DFT results

W₃VS₅Se₃ (space group P3m1), +2% (0001) biaxial strain by DFT-PBEsol -> density of electronic states g(E) within roughly 0.4 eV on either side of the Fermi level 0.172 states/eV per atom, spin polarization near the Fermi level -19.81 %, maximum spin magnetic moment on a single atom 0.913 Bohr magnetons
VMnFe4 (space group P-6m2), on the lattice of NbMnFe4 by DFT-PBE (remark: doubtful) -> density of electronic states g(E) within roughly 0.4 eV on either side of the Fermi level 1.184 states/eV per atom, spin polarization near the Fermi level -5.54 %, maximum spin magnetic moment on a single atom 3.363 Bohr magnetons
NbSi₆C₅Ge₂ (space group R3m) by DFT-PBE -> density of electronic states g(E) within roughly 0.4 eV on either side of the Fermi level 0.309 states/eV per atom
SrHfZn6Ge3 (space group P-6) by DFT-PBEsol -> density of electronic states g(E) within roughly 0.4 eV on either side of the Fermi level 0.266 states/eV per atom
YScNi2Ga10 (space group Pmmm) by DFT (r2SCAN) -> density of electronic states g(E) within roughly 0.4 eV on either side of the Fermi level 0.329 states/eV per atom
TaVO₄ (space group P4̄2₁m) by DFT (LDA) -> density of electronic states g(E) within roughly 0.4 eV on either side of the Fermi level 0.366 states/eV per atom, spin polarization near the Fermi level 85.58 %, maximum spin magnetic moment on a single atom 1.681 Bohr magnetons
La2Ni4Zn3Ge3 (space group P6/mmm), -2.4% biaxial strain in the (0001) plane by DFT-PBE -> density of electronic states g(E) within roughly 0.4 eV on either side of the Fermi level 0.501 states/eV per atom
monoclinic Nb₆C₅ (space group C2/m), +3% (010) biaxial strain by optB88-vdW -> density of electronic states g(E) within roughly 0.4 eV on either side of the Fermi level 0.351 states/eV per atom
Ba₃SrCo₄O₁₂ (space group Pm), ↑↓↑↓ spin stacking of (001) planes by DFT-PBE -> density of electronic states g(E) within roughly 0.4 eV on either side of the Fermi level 0.442 states/eV per atom, maximum spin magnetic moment on a single atom 0.784 Bohr magnetons
ordered Zr₁.₅Ti₀.₅N (space group Amm2) by revTPSS -> density of electronic states g(E) within roughly 0.4 eV on either side of the Fermi level 0.516 states/eV per atom
Sb₃B₅As₈ (space group Pm) by DFT-PBEsol (remark: doubtful: the average over energy may be far from the value at the Fermi level itself, and can even change the other way) -> density of electronic states g(E) within roughly 0.4 eV on either side of the Fermi level 0.188 states/eV per atom
Pt2SiO4 (space group Fd-3m) by WC -> density of electronic states g(E) within roughly 0.4 eV on either side of the Fermi level 0.990 states/eV per atom
Ni₂AgTe₄ (space group Fd3̄m) by DFT-PBE -> density of electronic states g(E) within roughly 0.4 eV on either side of the Fermi level 0.616 states/eV per atom
PtSTe (space group Cm) by WC -> density of electronic states g(E) within roughly 0.4 eV on either side of the Fermi level 0.306 states/eV per atom
Li₇Sn₂ (space group Cmmm) by r2SCAN+SOC -> density of electronic states g(E) within roughly 0.4 eV on either side of the Fermi level 0.141 states/eV per atom, polycrystalline shear modulus in the Voigt-Reuss-Hill approximation 25.96 GPa, Hill-averaged Young's modulus 59.86 GPa, Voigt-Reuss-Hill Poisson ratio ν_VRH 0.153, polycrystalline P-wave velocity 4.610 km/s, isotropic aggregate V_S 2.951 km/s
NiCuIn (space group P3m1), at 15 GPa by DFT-PBEsol -> density of electronic states g(E) within roughly 0.4 eV on either side of the Fermi level 0.462 states/eV per atom
Li3Co2NiO6 (space group C2/m), +1.6% biaxial strain in the (001) plane by DFT (r2SCAN) (remark: doubtful: the run may have ended in a false, metastable or unconverged electronic or spin state) -> density of electronic states g(E) within roughly 0.4 eV on either side of the Fermi level 0.723 states/eV per atom, spin polarization near the Fermi level -4.33 %, maximum spin magnetic moment on a single atom 2.659 Bohr magnetons
Si₂CGe (space group Cm) by DFT-PBEsol -> density of electronic states g(E) within roughly 0.4 eV on either side of the Fermi level 0.130 states/eV per atom
ZrFe₆Si₆ (space group P6/mmm) by DFT-PBE (remark: doubtful) -> density of electronic states g(E) within roughly 0.4 eV on either side of the Fermi level 0.801 states/eV per atom, maximum spin magnetic moment on a single atom 1.393 Bohr magnetons
Ta₂NbC₃ (space group P3), keeping the Ta₂NbN₃ lattice by DFT-PBEsol -> density of electronic states g(E) within roughly 0.4 eV on either side of the Fermi level 0.557 states/eV per atom
Pb₂Si₄CGe₅ (space group P3m1) by DFT-PBEsol -> density of electronic states g(E) within roughly 0.4 eV on either side of the Fermi level 0.378 states/eV per atom
Cr₂As (space group P4/nmm), +2% (001) biaxial strain, out-of-plane dimension fixed by DFT (LDA) -> density of electronic states g(E) within roughly 0.4 eV on either side of the Fermi level 1.077 states/eV per atom, maximum spin magnetic moment on a single atom 1.181 Bohr magnetons, strain energy per atom 13.27 meV per atom, mean in-plane stress σ_∥ (positive = tensile) 7.940 GPa [experiment: unstrained Cr2As (P4/nmm): ordered moment 0.4 μB (for Cr, neutron diffraction)]
NbSeS (space group P6̄m2) by GFN1-xTB (tight binding) -> density of electronic states g(E) within roughly 0.4 eV on either side of the Fermi level 1.031 states/eV per atom
MnP-type FeP (space group Pnma) by DFT-PBE -> density of electronic states g(E) within roughly 0.4 eV on either side of the Fermi level 0.413 states/eV per atom, maximum spin magnetic moment on a single atom 0.604 Bohr magnetons [experiment: ordered moment 0.46 μB (for Fe, 4.2 K, Fe I site)]
TaCo₃ (space group R3̄m), at 5 GPa by DFT-PBEsol -> density of electronic states g(E) within roughly 0.4 eV on either side of the Fermi level 1.050 states/eV per atom
W3Nb3Al2C4 (space group P3m1) by DFT-PBE -> density of electronic states g(E) within roughly 0.4 eV on either side of the Fermi level 0.481 states/eV per atom
Fe (elemental iron) (space group I4/mmm) by r2SCAN+rVV10 -> density of electronic states g(E) within roughly 0.4 eV on either side of the Fermi level 1.087 states/eV per atom, maximum spin magnetic moment on a single atom 2.461 Bohr magnetons [experiment: Fe (γ (fcc)): ordered moment 0.7 μB (for Fe, precipitates in fcc copper, 1.5-4.6 K, neutron diffraction)]
bcc Sn (space group Im-3m) by PBE+D2 -> density of electronic states g(E) within roughly 0.4 eV on either side of the Fermi level 0.599 states/eV per atom
HfZrSi₄N₆ (space group P3m1) by DFT-PBE -> density of electronic states g(E) within roughly 0.4 eV on either side of the Fermi level 0.103 states/eV per atom
Ti₄Pt₃NiSi₈ (space group Pm) by optB88-vdW -> density of electronic states g(E) within roughly 0.4 eV on either side of the Fermi level 0.590 states/eV per atom
Co₃Pt₂Si₁₀ (space group I4/mmm), -1.5% (100) biaxial strain by DFT (r2SCAN) -> density of electronic states g(E) within roughly 0.4 eV on either side of the Fermi level 0.211 states/eV per atom, strain energy per atom 6.494 meV per atom, mean in-plane stress σ_∥ (positive = tensile) -5.007 GPa
W2Nb2Se7Te (space group Pm) by r2SCAN+rVV10 -> density of electronic states g(E) within roughly 0.4 eV on either side of the Fermi level 0.417 states/eV per atom